CeCoIn₅ (space group P4/mmm) was studied in DFT (r2SCAN), where its compression modulus equals 65 GPa. Experiment gives CeCoIn5 (P4/mmm) a bulk modulus of 78.2 GPa (tetragonal HoCoGa5 type, powder, 295 K, high-pressure x-ray diffraction).
B2 iron monoaluminide was studied in DFT-LDA, where its single-crystal elastic constant C33 equals 306 GPa, its single-crystal elastic constant C44 equals 160 GPa and its single-crystal elastic constant C66 equals 160 GPa.
beryllonite (NaBePO4) (space group P21/c) was studied in PBE+D3, where its volume per atom equals 11 Å3/atom. Measurements on NaBePO4 (P21/c) find a volume of 10.74 Å³/atom (diffraction).
CsSmCdSe3 (space group Cmcm) was studied in optB88-vdW (remark: 4f levels left out), where its calculated band gap E_g equals 1.9 eV. When it is measured, the band gap is 2.45 eV (single crystal, (001) face).
Within HSEsol, monoclinic zirconium dioxide (space group P2₁/c) is found to have a formation energy of -3.7 eV atom⁻¹. Experimentally, it has a formation enthalpy of -263.1 kcal/mol (monoclinic, 298 K).
Within r2SCAN+D3, NaBrO3 (space group P213) is found to have a formation energy of -0.6 eV atom⁻¹. In experiments on NaBrO3 (P213), the formation enthalpy is -334.09 kJ/mol (298 K).
Lu₅In₃ (space group P6₃/mcm) was studied in DFT (r2SCAN), where its volume per atom equals 27 Å3/atom.
Within rev-vdW-DF2, scheelite-type BaMoO4 (space group I41/a) is found to have a compression modulus of 62 GPa. Experiment gives it a bulk modulus of 56 GPa (scheelite, high-pressure synchrotron powder X-ray diffraction).